Calculated properties

When C8H10N2O6 (P1) is measured, the volume is 9.63 Å³/atom (293 K, diffraction).
Task: estimate the rVV10 result for C8H10N2O6 [P1].
Answer: cell volume per atom 9.0 Å³ per atom

Task: estimate the r2SCAN meta-GGA result for TaPt2Pd [Pmmn] (-0.8% biaxial strain in the (001) plane).
Answer: cell volume per atom 15.3 Å³ per atom

Q: What does GGA-PBEsol give for PuCo2Si2 [Fmmm]?
A: The cell volume per atom is 14.2 Å³ per atom.

Task: estimate the GGA-PBEsol result for Mo4 Si3 W1 [I4/mcm].
Answer: cell volume per atom 14.1 Å³ per atom